{"formula": "rhombohedral GaF3", "xc": "HSE", "theoretical lowest direct bandgap [eV]": 7.51, "experiment": "band gap 9.8 eV"}
{"formula": "K3B6O10Br", "sg": "R3m", "case": "based on the r2SCAN crystal structure", "xc": "CAM-B3LYP", "theoretical lowest direct bandgap [eV]": 9.58}
{"formula": "TlTaS3", "sg": "Pnma", "case": "based on the r2SCAN crystal structure", "xc": "QSGW", "theoretical lowest direct bandgap [eV]": 1.51, "experiment": "band gap 0.78 eV (chain structure of edge-sharing double octahedra, powder, optical measurement)"}
{"formula": "Sn2P2Se6", "sg": "P21/c", "case": "on the r2SCAN+rVV10 structure", "xc": "QSGW", "theoretical lowest direct bandgap [eV]": 2.38, "experiment": "band gap 1.73 eV (single crystal)"}
{"formula": "stibnite Sb2S3", "sg": "Pnma", "case": "using the r2SCAN-rVV10 relaxed structure", "xc": "G0W0@PBE", "theoretical lowest direct bandgap [eV]": 1.94, "experiment": "smallest direct gap 1.72 eV (single crystal, optical absorption)"}
{"formula": "Ag5SbS4", "sg": "Cmc21", "xc": "r2SCANh", "theoretical lowest direct bandgap [eV]": 1.60, "experiment": "band gap 1.62 eV (stephanite, powder, diffuse reflectance spectroscopy)"}
{"formula": "Hg3AsS4Br", "sg": "P63mc", "xc": "LAK", "theoretical lowest direct bandgap [eV]": 1.95}
{"formula": "BiMn2O5", "sg": "Pbam", "xc": "r2SCAN0", "theoretical lowest direct bandgap [eV]": 3.88, "experiment": "band gap 1.2 eV (approximate value)"}
{"formula": "MgGa2S4", "sg": "C2/c", "xc": "PBE0", "theoretical lowest direct bandgap [eV]": 3.91}
{"formula": "BaNiF4", "sg": "Cmc21", "xc": "HSEsol", "theoretical lowest direct bandgap [eV]": 5.99}
{"formula": "TlSe-type TlInTe2", "case": "using the r2SCAN-rVV10 relaxed structure", "xc": "QSGW with the vertex", "theoretical lowest direct bandgap [eV]": 1.41}
{"formula": "CdCl2-type CoCl2", "xc": "revTPSS", "remark": "it relaxed far from the starting structure", "theoretical lowest direct bandgap [eV]": 1.31, "experiment": "optical gap 3.35 eV (single crystal, charge-transfer absorption edge)"}
{"formula": "La4InSbS9", "sg": "P41212", "xc": "HSE06, corrected for spin-orbit coupling", "theoretical lowest direct bandgap [eV]": 3.17, "experiment": "optical gap 2.07 eV"}
{"formula": "Pb3(B3O7)(NO3)", "sg": "Pnma", "case": "on the r2SCAN structure", "xc": "HSE", "theoretical lowest direct bandgap [eV]": 4.51}
{"formula": "CsGeI3", "sg": "R3m", "case": "using the r2SCAN-rVV10 relaxed structure", "xc": "G0W0@r2SCAN", "theoretical lowest direct bandgap [eV]": 1.43, "experiment": "band gap 1.6 eV"}
{"formula": "double perovskite Cs2NaFeCl6", "sg": "Fm-3m", "case": "geometry from r2SCAN+U with rVV10 dispersion", "xc": "CAM-B3LYP", "theoretical lowest direct bandgap [eV]": 6.10, "experiment": "band gap 2.07 eV"}
{"formula": "Cs3Nb2AsSe11", "sg": "Cc", "case": "using the r2SCAN-rVV10 relaxed structure", "xc": "G0W0@HSE06", "theoretical lowest direct bandgap [eV]": 2.69}
{"formula": "LiN3", "sg": "C2/m", "xc": "r2SCAN+D3", "theoretical lowest direct bandgap [eV]": 4.60}
{"formula": "BaSm2ZnO5", "sg": "Pnma", "xc": "B3LYP", "remark": "4f levels left out", "theoretical lowest direct bandgap [eV]": 4.97}
{"formula": "Zn2GeO4", "sg": "R-3", "xc": "optB88-vdW", "theoretical lowest direct bandgap [eV]": 2.01, "experiment": "band gap 4.68 eV"}
{"formula": "InI", "sg": "Cmcm", "case": "on the r2SCAN+rVV10 structure", "xc": "G0W0@r2SCAN", "theoretical lowest direct bandgap [eV]": 2.09}
{"formula": "RbCoF3", "sg": "Pm-3m", "xc": "r2SCAN0", "theoretical lowest direct bandgap [eV]": 6.75}
{"formula": "orthorhombic LuFeO3", "xc": "BEEF-vdW", "theoretical lowest direct bandgap [eV]": 0.83, "experiment": "optical gap 2.06 eV (orthorhombic perovskite, powder, direct-transition Tauc fit, UV-vis absorbance)"}
{"formula": "beta-UO3", "xc": "r2SCAN0", "theoretical lowest direct bandgap [eV]": 4.35, "experiment": "band gap 2.17 eV (experimental value quoted from Idriss)"}